AlHKSb (R3m)
functional: DFT (r2SCAN)
hole effective mass m_h* harmonically averaged over directions: 0.279 m_0

EuIn2Mg6 (P4/mmm)
functional: DFT-PBEsol
isotropic shear modulus μ (Hill approximation): 18.54 GPa
Hill Young's modulus E_H: 47.98 GPa
c11: 58.93 GPa
c12: 18.41 GPa
c13: 36.50 GPa
c33: 53.01 GPa

Al5Ge3 (P1)
functional: MS-PBEl
density of states N(E) averaged over approximately E_F ± 0.2 eV: 0.258 states/eV per atom

Ta2TiW3 (P-3m1)
functional: SCAN+rVV10
density of states N(E) averaged over approximately E_F ± 0.2 eV: 0.982 states/eV per atom

Sr2LuPO6 (Fm-3m)
functional: SevenNet-0 (machine-learned potential)
isotropic shear modulus μ (Hill approximation): 88.48 GPa
Hill Young's modulus E_H: 228.9 GPa
polycrystalline Poisson's ratio ν (Hill average): 0.294
isotropic aggregate V_P: 6.808 km/s
shear sound speed (polycrystalline): 3.679 km/s
θ_D from elastic constants: 532.2 K

STe3Tl2Y2 (Cm)
functional: DFT (LDA)
remark: doubtful: it includes the strain energy of another functional's geometry
formation energy per atom: -1.16 eV/atom

germanium(IV) sulfide (Fdd2), -0.8% strain applied along the [010] axis
functional: HSE12s
cell volume per atom: 28.4 Å³/atom
measured: unstrained GeS2 (Fdd2): volume 24.82 Å³/atom (diffraction)

AlIrMoW (F-43m)
functional: PBEsol+DMFT
highest long-lived on-site d-electron moment in the paramagnetic (PM) phase: 0.078 μB
largest instantaneous d-shell moment m_inst: 1.652 μB
quasiparticle mass renormalization: 1.044

CuAl2Se4 (P-42m)
functional: DFT-PBEsol
cell volume per atom: 22.7 Å³/atom

Ba3Zn3SbAs2H3 (R3)
functional: DFT (r2SCAN)
lowest q = 0 optical phonon frequency ν_opt (minus sign if imaginary): 71.47 1/cm
average high-frequency dielectric constant: 9.705
orientationally averaged refractive index in the long-wavelength limit: 3.115

WSTe (F-43m), on the lattice of SnSTe
functional: PET-OMAD-S (machine-learned potential)
lowest q = 0 optical phonon frequency ν_opt (minus sign if imaginary): 69.49 1/cm

N3Ta2V (Cm), in the Ta2NbN3 lattice
functional: DFT (r2SCAN)
theoretical energy band gap: 0.00 eV

Cl6MoNa (R-3), +2% strain applied along the [0001] axis
functional: DFT (r2SCAN)
lowest q = 0 optical phonon frequency ν_opt (minus sign if imaginary): -375.8 1/cm

Nb2W3Zr (P4/mmm)
functional: DFT-PBEsol
remark: without LO-TO splitting
highest Γ-point phonon frequency: 242 1/cm

Mg2ZnCdSe4 (Cm), +2% biaxial strain in the (010) plane
functional: DFT (r2SCAN)
theoretical energy band gap: 1.95 eV

CoIrPt4 (C2/m)
functional: AM05
remark: doubtful: it includes the strain energy of another functional's geometry
ΔE_mix vs. Immm IrPt2 and Immm CoPt2: -8.827 meV/atom

Ba2GaNbO6 (Fm-3m), (111) biaxial strain, ε = +3%
functional: WC
theoretical energy band gap: 3.08 eV

BrO4Y3 (P4/mmm)
functional: hybrid DFT (HSE06)
theoretical smallest direct gap: 3.345 eV

Bi4Br3ClSe4 (Cm)
functional: PBEsol+D3(BJ)
remark: doubtful: it includes the strain energy of another functional's geometry
formation energy per atom: -0.65 eV/atom

AlAs6In5 (R3)
functional: SevenNet-0 (machine-learned potential)
compression modulus: 46 GPa

zinc-blende beryllium sulphide (F-43m), (110) biaxial strain, ε = +2%
functional: hybrid DFT (HSE06)
theoretical smallest direct gap: 6.429 eV
energy relative to the unstrained structure: 7.933 meV/atom
mean in-plane normal stress in the tension-positive convention: 4.328 GPa

CN6O (Pnma), at 2 gigapascals
functional: rVV10
remark: without LO-TO splitting
highest Γ-point phonon frequency: 2190 1/cm

BrCaI2K (P1)
functional: DFT (r2SCAN)
cell volume per atom: 42.3 Å³/atom

AgCaF4 (I4/mcm)
functional: DFT-PBEsol
compression modulus: 77 GPa